Computed values

C10H15N3S8 [P1] | HSE06+D3 | calculated direct gap Eg,dir: 2.639 eV
HfSn2O6 [P-31m, trigonal] | DSH | calculated direct gap Eg,dir: 5.746 eV
Zn6SSeTe4 [Cm, monoclinic] | HSE | calculated direct gap Eg,dir: 2.047 eV
Sr4MgZnSb4 [Cm, monoclinic] | r2SCANh | calculated direct gap Eg,dir: 1.490 eV
C40 CrSi2 [P6222], +1% uniaxial strain along [11-20] | SCAN+rVV10 | calculated direct gap Eg,dir: 0.811 eV; vs lab value: unstrained CrSi2 (P6222): smallest direct gap = 0.67 eV (optical absorption)
InGaAl8As4P6 [Pm], +1.5% biaxial strain in the (001) plane | r²SCAN | calculated direct gap Eg,dir: 1.776 eV
Se [C2/c], +0.5% biaxial strain in the (001) plane | HSE06+D3(BJ) | calculated direct gap Eg,dir: 1.823 eV; vs lab value: unstrained Se (P3221): smallest direct gap = 1.95 eV (at an unstated temperature)
beta-As2Te3 [R-3m], +2.4% uniaxial strain along [0001] | HSE06+D3 | calculated direct gap Eg,dir: 0.560 eV; vs lab value: unstrained As2Te3 (C2/m): band gap = 1.0 eV (298 K)
MgCd2Zn4Te7 [R3m, rhombohedral], at 4 GPa | HSE | calculated direct gap Eg,dir: 2.037 eV
barium hexafluorostannate [Fm-3m, cubic], biaxially strained by -0.8% in the (111) plane | B3LYP | calculated direct gap Eg,dir: 8.291 eV
Na2ScInCl6 [R3], +1.5% uniaxial strain along [1-100] | HSEsol | calculated direct gap Eg,dir: 3.667 eV
AlBAs2 [Cm] | HSE06@PBE | calculated direct gap Eg,dir: 1.250 eV
Al3GaO4 [C2], -1% biaxial strain in the (001) plane | HSE12 | calculated direct gap Eg,dir: 3.906 eV | median of the energy distribution of optical transitions: 8.862 eV
Cd3ZnSSe3 [P3m1, trigonal] | WC | calculated direct gap Eg,dir: 0.476 eV
RuIn3 [P42/mnm], -1.6% uniaxial strain along [100] | HSE | calculated direct gap Eg,dir: 1.150 eV | E(ε) − E(0): 2.587 meV atom⁻¹ | uniaxial stress σ (positive in tension): -2.097 GPa
alpha-carbon tetrafluoride, at 2 GPa | PBEsol+D3 | calculated direct gap Eg,dir: 11.13 eV